Simulation summary

DFT-PBEsol predicts that zinc-blende SiGe [F-43m] (remark: without LO-TO splitting) has a highest zone-center phonon frequency of 407 cm-1. Experiment gives Si0.5Ge0.5 (diamond-type random alloy, Fd-3m) a highest zone-centre phonon of 490 cm⁻¹ (film, 300 K, Raman scattering). PBE+D3 gives cubic In3BP4 [P-43m] (remark: without LO-TO splitting) a highest zone-center phonon frequency of 539 cm-1. DFT-PBE gives hcp titanium (uniaxial strain ε = +1.5% along [1-100]) (remark: without LO-TO splitting) a highest zone-center phonon frequency of 180 cm-1. DFT-r2SCAN gives trigonal Cd2STe [P3m1] (ε_biax = +3% in the (0001) plane, all other strains zero) (remark: without LO-TO splitting) a highest zone-center phonon frequency of 240 cm-1. DFT-PBEsol gives anatase titania [I41/amd] (remark: without LO-TO splitting) a highest zone-center phonon frequency of 622 cm-1. Experiment gives it a highest zone-centre phonon of 639 cm⁻¹ (anatase, powder, Raman). DFT-PBEsol predicts that orthorhombic Hf3ZrO8 [Amm2] (remark: without LO-TO splitting) has a highest zone-center phonon frequency of 680 cm-1. SevenNet-l3i5+D3(BJ) (machine-learned potential) predicts that monoclinic CdHg2Zn3O6 [Cm] (remark: without LO-TO splitting) has a highest zone-center phonon frequency of 531 cm-1. SevenNet-l3i5+D3(BJ) (machine-learned potential) gives Ba7CaSn8O24 [Pm-3m] (remark: without LO-TO splitting) a highest zone-center phonon frequency of 740 cm-1. DFT-PBEsol predicts that wurtzite AlP [P63mc] (at 1.5 GPa) (remark: without LO-TO splitting) has a highest zone-center phonon frequency of 442 cm-1. DFT-PBEsol gives B1 lanthanum monotelluride (remark: without LO-TO splitting) a highest zone-center phonon frequency of 156 cm-1. MACE-MPA-0 (machine-learned potential) gives tetragonal Pb2HfZrO6 [P4/mmm] (under 8 GPa) (remark: without LO-TO splitting) a highest zone-center phonon frequency of 797 cm-1. DFT-PBEsol predicts that tetragonal TiHfCN [P4/mmm] (-1% equibiaxial strain in (001)) (remark: without LO-TO splitting) has a highest zone-center phonon frequency of 636 cm-1. DFT-PBE predicts that delta′-NbN [P63/mmc] (+2% uniaxial strain along [0001]) (remark: without LO-TO splitting) has a highest zone-center phonon frequency of 617 cm-1. SevenNet-0 (machine-learned potential) predicts that KCuNbN2 [P-4m2] (remark: without LO-TO splitting) has a highest zone-center phonon frequency of 401 cm-1. SevenNet-l3i5 (machine-learned potential) gives cubic Ta6AlSi [Pm-3] (remark: without LO-TO splitting) a highest zone-center phonon frequency of 297 cm-1. PET-MAD-S 1.6 (machine-learned potential) gives cubic HfTiIr4 [F-43m] (remark: without LO-TO splitting) a highest zone-center phonon frequency of 294 cm-1.